{"formula": "Mo2N3", "sg": "P63/mcm", "case": "non-spin-polarized", "xc": "r²SCAN+rVV10", "computed band gap [eV]": 0.0}
{"formula": "BaBiO3", "sg": "R-3", "xc": "r2SCAN meta-GGA", "volume [Å³ per atom]": 18, "lab value": "BaBiO3 (C2/m): volume 16.51 Å³/atom (diffraction)"}
{"formula": "ordered Mg0.75Hg0.25Te(100)", "sg": "P-43m", "xc": "r²SCAN+rVV10", "surface energy [J/m²]": 0.6}
{"formula": "K3NaCu4Se4", "sg": "P-3m1", "xc": "HSE06 hybrid DFT", "computed least direct gap [eV]": 1.34, "computed band gap with spin-orbit coupling [eV]": 1.29}
{"formula": "L12 Ni3Ge", "sg": "Pm-3m", "case": "(110) surface", "xc": "r²SCAN+rVV10", "surface energy [J/m²]": 2.5}
{"formula": "Ca4Bi2O", "sg": "I4/mmm", "case": "La on Ca's site", "xc": "a hydrogen-like model (on r²SCAN+rVV10's band mass)", "remark": "a hydrogen-like estimate", "defect's deepest level by HSE06, from the nearer band edge [eV]": 0.01, "La's donor level below the conduction-band bottom, by HSE06 [eV]": 0.01}
{"formula": "In8As6Te3", "sg": "Cm", "xc": "HSE06 hybrid DFT", "computed band gap [eV]": 0.6}
{"formula": "HfGe", "sg": "Pnma", "case": "dilute Rh solute", "xc": "r2SCAN meta-GGA", "heat of solution of Rh [eV]": -0.41, "heat of solution of Rh at saturation [eV]": 1.01, "change of volume by one atom of Rh [Å³]": 2.5, "binding energy of Rh with a vacancy [eV]": 0.18}
{"formula": "Fe4Ni5", "sg": "C2/m", "xc": "r2SCAN meta-GGA", "volume [Å³ per atom]": 11}
{"formula": "Nb9Sn4C6", "sg": "R-3m", "xc": "r2SCAN meta-GGA", "volume [Å³ per atom]": 15}
{"formula": "quartz (SiO2)", "sg": "P3221", "case": "face: (0 0 1)", "xc": "r²SCAN+rVV10, with faces that a learned potential relaxed and DFT didn't", "formation energy of a 5 nm particle, from slabs that a learned potential relaxed and DFT didn't [eV per atom]": -2.902}
{"formula": "Cs4Li3TaAs4(001)", "sg": "I-42m", "xc": "r²SCAN+rVV10", "ionization potential [eV]": 1.3}
{"formula": "Ni2IrPt2", "sg": "P2/m", "xc": "r2SCAN meta-GGA", "shear modulus [GPa]": 116, "Young's modulus [GPa]": 303}
{"formula": "Li7Pt2Bi3", "sg": "P-3m1", "xc": "HSE06 hybrid DFT", "computed band gap [eV]": 0.0}
{"formula": "K16CoMo7O32", "sg": "Pm", "xc": "r²SCAN+U", "volume [Å³ per atom]": 18}
{"formula": "CsAlAs2SeS4", "sg": "P1", "case": "temperature: 300, carriers: electrons, doping: 19", "xc": "r2SCAN meta-GGA", "ratio of the best axis's peak power factor with electrons at 300 K by AMSET to the worst axis's at that doping": 25.4, "peak figure of merit with electrons at 300 K for an assumed lattice": 0.19, "electrons' deformation potential [eV]": 1.2, "electronic permittivity, as AMSET was given it": 4.7, "static permittivity, as AMSET was given it": 7.1, "polar phonon's effective energy [meV]": 22}